First-principles data

LuCoMnO4 [R3m, rhombohedral]; r2SCAN; largest local magnetic moment (spin contribution) 3.773 Bohr magnetons
Nb3Pt3SnGeSi2 [Pm, monoclinic]; PBEsol; electronic density of states near the Fermi level (within about 0.2 eV) 0.450 states/eV per atom
NiIn4 [Ccce, orthorhombic], -1% biaxial strain in the (001) plane; SevenNet-l3i5 (machine-learned potential); cell volume per atom 22.8 Å³ per atom
L12 Pt3Fe [Pm-3m, cubic]; r2SCAN; magnetic moment per atom 1.18 μB per atom; vs experiment: Pt3Fe (disordered fcc, Fm-3m): saturation moment per atom 1 μB (disordered by cold working, low temperature)
GeWO5 [I4mm, tetragonal]; PBEsol (remark: doubtful); hole effective mass m_h* harmonically averaged over directions 1.448 mₑ
cubic calcium titanium oxide [Pm-3m, cubic]; PBEsol; cell volume per atom 11.4 Å³ per atom; vs experiment: CaTiO3 (Pnma): volume 11.18 Å³/atom (diffraction)
ordered W0.5Mo0.5N [P3m1, trigonal]; PET-MAD-S 1.6 (machine-learned potential); polycrystalline shear modulus in the Voigt-Reuss-Hill approximation 160.5 GPa; VRH Young's modulus 407.6 GPa; C11 483.8 GPa; C12 203.7 GPa; C13 175.5 GPa; C33 584.5 GPa
NiSBr, sheet, on the lattice of CrSBr; r2SCAN; electronic density of states near the Fermi level (within about 0.2 eV) 0.574 states/eV per atom
ordered CdS0.5Se0.5 [P3m1, trigonal]; PBEsol; hole effective mass m_h* harmonically averaged over directions 0.264 mₑ
VNbO4 [Cmmm, orthorhombic], +2% biaxial strain in the (010) plane, other dimensions held; PBEsol; average nearest-neighbor distance 2.003 Å; distance from oxygen to the closest atom in its first coordination shell 2.000 Å; largest O–ligand distance in the first coordination shell 2.028 Å
CSi3 [P-4m2, tetragonal]; PET-OMAD-S (machine-learned potential); lowest optical-branch frequency at the BZ center (negative for an imaginary mode) 210.7 1/cm
K6MnSe4 [P6_3mc, hexagonal], spins alternating (0001) planes; LDA; largest local magnetic moment (spin contribution) 4.017 Bohr magnetons